Simulation summary

Within r2SCAN, trigonal Hf₃C₂ (P3̄m1, #164) is found to have an average volume per atom of 14.9 A^3/atom.
Within HSE06, HfTiTaPd (P4mm) is found to have a mean density of states in a window of roughly ±0.2 eV centred on EF of 0.685 states/eV per atom and a mean Fermi speed of 4.910 10⁵ m/s.
Within vdW-DF3-opt2, tetragonal Al₂In₂SbAs₃ (P4̄m2, #115) ([001] axis strained uniaxially by +0.75%) is found to have an E_strained − E_unstrained of 0.223 meV/atom and a uniaxial tensile stress (negative in compression) of 0.383 GPa.
Within r2SCAN, rhombohedral HgCdSeTe (R3m, #160) ((0001) plane strained biaxially by +3%, remaining dimensions unchanged) is found to have a mean nearest-neighbour distance of 2.778 Å, a shortest Cd–X distance (X in the first shell) of 2.777 Å and a longest Cd bond length in the first coordination shell of 2.885 Å.
trigonal Cd₆TeSe₅ (P31m, #157) was studied in PET-MAD-S 1.6 (machine-learned potential), where its lattice thermal conductivity at 300 K, averaged over x, y and z equals 4.120 W/(m·K), its κL perpendicular to c at 300 K equals 3.929 W/(m·K), its c-axis component of the lattice thermal conductivity tensor at 300 K equals 4.502 W/(m·K) and its mean κ_lat of the monoisotopic crystal at T = 300 K equals 4.164 W/(m·K).
Within r2SCAN, alpha-IrV ([100] axis strained uniaxially by -1%) is found to have a longest Ir bond length in the first coordination shell of 2.938 Å and an average strain perpendicular to the loading direction of 0.338 %.
PtAgCu2 (P4mm) was studied in r2SCAN, where its resistivity–mean free path product in the basal plane equals 8.567 10⁻¹⁶ Ω m² and its c-axis resistivity scaling figure of merit (ρ0λ) equals 11.38 10⁻¹⁶ Ω m².
FeCo2Ga (Fm-3m) (+2.4% biaxial strain in the (001) plane) was studied in r2SCAN, where its density equals 8.674 g cm⁻³, its mean nearest-neighbour distance equals 2.475 Å, its shortest Co–X distance (X in the first shell) equals 2.475 Å, its longest Co bond length in the first coordination shell equals 2.475 Å and its out-of-plane strain normal to (001) equals -2.536 %.
rock-salt BaO (Fm-3m) (+1% biaxial strain in the (001) plane, other dimensions held) was studied in r2SCAN (remark: doubtful: two programs disagree under PBEsol; without LO-TO splitting), where its highest optical phonon frequency at Γ equals 111 1/cm. As measured, unstrained BaO (Fm-3m) has a highest zone-centre phonon of 146 cm⁻¹ (infrared TO mode).
Within vdW-DF-cx, orthorhombic GeHf₃C₃Sn (Amm2, #38) (remark: doubtful: it includes the strain energy of another functional's geometry) is found to have a formation enthalpy of 0.26 eV/atom.
Within HSE06, monoclinic Zn₂Cd₂Se₃Te (Pm, #6) (+4.5% shear, axes [001] and [010]) is found to have a lowest zone-center optical phonon frequency (negative if imaginary) of 37.84 1/cm.
NbRuSi (I4mm) was studied in optB88-vdW, where its mean density of states in a window of roughly ±0.2 eV centred on EF equals 0.653 states/eV per atom and its mean Fermi speed equals 3.672 10⁵ m/s.
Within r2SCAN, tetragonal Mo₃TiNb₄ (P4/mmm, #123) is found to have a ρ(300 K) of 31.2 μΩ cm.
cubic CH₄ (I4̄3m, #217) (at a pressure of 1.5 GPa) was studied in PBEsol+D3(BJ), where its average volume per atom equals 7.3 A^3/atom.
monoclinic Bi₂Sc₆SbS₃ (C2/m, #12) was studied in HSE06, where its average volume per atom equals 21.5 A^3/atom.
Within HSE03, tetragonal Ru₃Ta₂La (P4/mmm, #123) is found to have a calculated band gap of 0.00 eV.